DFT results

## rhombohedral dichromium tritelluride (R-3), -0.5% isotropic strain within the (11-20) plane
PBEsol results
magnetization M: 1.2 μ_B/atom
experiment: unstrained CrTe1.5 (alloy, P-31c): saturation moment per atom 0.72 μB (5 K, magnetisation isotherm)

## PbTi2NbO6 (P4/mmm)
PBE results
remark: doubtful
magnetization M: 0.3 μ_B/atom

## cubic Ni4SiGeO8 (F-43m), -3% isotropic strain within the (001) plane
PBE results
magnetization M: 0.6 μ_B/atom

## CoMg2 (P-3m1)
PBE results
magnetization M: 0.4 μ_B/atom

## cubic Fe3Ni (Pm-3m), in the Fe3Pt lattice
PBE results
magnetization M: 2.2 μ_B/atom

## CaFe4Sb12 skutterudite
PBE results
magnetization M: 0.1 μ_B/atom

## monoclinic Pd3Ni5 (P2/m)
PBEsol results
magnetization M: 0.6 μ_B/atom

## tetragonal Gd2Co2Pb (P4/mbm)
PBE+U results
magnetization M: 2.5 μ_B/atom

## tetragonal PdFeCo3Ni3 (P4mm)
AM05 results
magnetization M: 1.3 μ_B/atom

## rhombohedral Ti4CrN5 (R-3m), under 6 GPa
WC results
magnetization M: 0.2 μ_B/atom

## trigonal Ti2YScO6 (P3m1), under 6 GPa
SCAN results
magnetization M: 0.2 μ_B/atom

## cubic lead ferrotantalate (Fm-3m), +3% strain applied along the [111] axis
PBEsol results
remark: not the ground state
magnetization M: 0.5 μ_B/atom

## orthorhombic Fe2PtNi5 (Pmmm), -2.4% isotropic strain within the (100) plane
PBEsol results
magnetization M: 1.2 μ_B/atom

## cubic vanadium(IV) oxide (Pa-3), under 8 GPa
PBE results
magnetization M: 0.3 μ_B/atom

## rhombohedral ScRuNi2O6 (R3), in the ScRuFe2O6 lattice
PBE results
magnetization M: 0.1 μ_B/atom

## B2 MnRh
PBEsol results
magnetization M: 2.0 μ_B/atom

## tetragonal CsKMnF4 (I4mm), in the RbKMnF4 lattice
HSE06 results
magnetization M: 0.7 μ_B/atom

## monoclinic Mn3PtNi8 (C2/m)
PBE results
magnetization M: 1.2 μ_B/atom

## Fe2AlB2 (Cmmm), +1.6% biaxial strain in the (001) plane
PBEsol results
magnetization M: 0.5 μ_B/atom
experiment: unstrained Fe2AlB2 (Cmmm): saturation moment per atom 0.48 μB (2 K, saturation magnetisation)

## monoclinic FeC2N2S2 (C2/m)
LDA results
magnetization M: 0.0 μ_B/atom

## orthorhombic Na2MgVF7 (Imma)
PBE+U results
magnetization M: 0.2 μ_B/atom

## WMn (R-3m)
SCAN results
remark: not the ground state; doubtful
magnetization M: 1.0 μ_B/atom

## orthorhombic CdCoO2 (Pmmm), in the CdMnO2 lattice
PBE results
magnetization M: 0.0 μ_B/atom

## trigonal CrSbCl (P3m1)
r2SCAN+rVV10 results
remark: not the ground state
magnetization M: 1.2 μ_B/atom